DFT results

At the revPBE level, TiO₂(B) [C2/m] shows an energy of formation of -2.97 eV per atom. Measurements on TiO2 (P42/mnm) find a formation enthalpy of -943.9 kJ/mol (298 K, CODATA review of thermochemical data).
According to DFT-PBEsol, rhombohedral BiLi₅ [R32] (remark: doubtful: it includes the strain energy of another functional's geometry) has an energy of formation of -0.29 eV per atom.
At the DFT-PBEsol level, an atomically thin sheet of GaInSe₂ shows an energy of formation of -0.50 eV per atom.
At the DFT (r2SCAN) level, monoclinic Al₆As₄SbP [Cm] (remark: doubtful: it includes the strain energy of another functional's geometry) shows an energy of formation of -0.56 eV per atom.
According to MACE-MPA-0 (machine-learned potential), trigonal Ga₃In₂AlSb₆ [P31m] has an energy of formation of -0.15 eV per atom.
According to DFT-PBEsol, monoclinic NiIrPd₂Si₈ [P2/m] has an energy of formation of -0.41 eV per atom.
At the r2SCAN+D3(BJ)-ATM level, tetragonal Al₂AgTi [P4/mmm] shows an energy of formation of -0.27 eV per atom.
According to DFT (LDA), orthorhombic Au₂K₂GeSe₄ [Fddd] (remark: doubtful: it includes the strain energy of another functional's geometry) has an energy of formation of -0.53 eV per atom.